First-principles data

compound	space group	system	measured	method	remark	result
Fe5B2P	I4/mcm	+3% isotropic strain within the (001) plane	unstrained Fe5B2P (tetragonal, I4/mcm): ordered moment = 1.73 μB (for Fe, magnetization)	GGA-PBEsol	-	electronic density of states near the Fermi level (within about 0.4 eV) 0.945 states/eV per atom; near-E_F spin polarization -40.70 %; maximum local spin moment 1.946 μ_B; average in-plane normal stress (+ tensile, − compressive) 8.355 GPa
MnZrSi	Pnma	ISPIN = 1	-	GGA-PBEsol	doubtful	electronic density of states near the Fermi level (within about 0.4 eV) 1.002 states/eV per atom
VHf4Ta3Si8	Pmm2	-	-	GGA-PBEsol	-	electronic density of states near the Fermi level (within about 0.4 eV) 0.515 states/eV per atom
AlCu9PtIr	Imm2	-	-	PW91	-	electronic density of states near the Fermi level (within about 0.4 eV) 0.372 states/eV per atom
Nb5P6	P63/mcm	+0.75% isotropic strain within the (0001) plane	-	GGA-PBE	-	electronic density of states near the Fermi level (within about 0.4 eV) 0.456 states/eV per atom
orthorhombic TiNiSi	Pnma	-2% biaxial strain in the (001) plane	-	GGA-PBE	-	electronic density of states near the Fermi level (within about 0.4 eV) 0.537 states/eV per atom; strain energy per atom 11.51 meV per atom; average in-plane normal stress (+ tensile, − compressive) -6.917 GPa
La2Ni8AlGa	P-6m2	+4.5% shear strain between [1-100] and [0001]	-	GGA-PBE	-	electronic density of states near the Fermi level (within about 0.4 eV) 0.673 states/eV per atom
ordered TiMoS1.5Se2.5	P3m1	lattice fixed to that of W2Mo2S3Se5	-	DFT-LDA	-	electronic density of states near the Fermi level (within about 0.4 eV) 0.323 states/eV per atom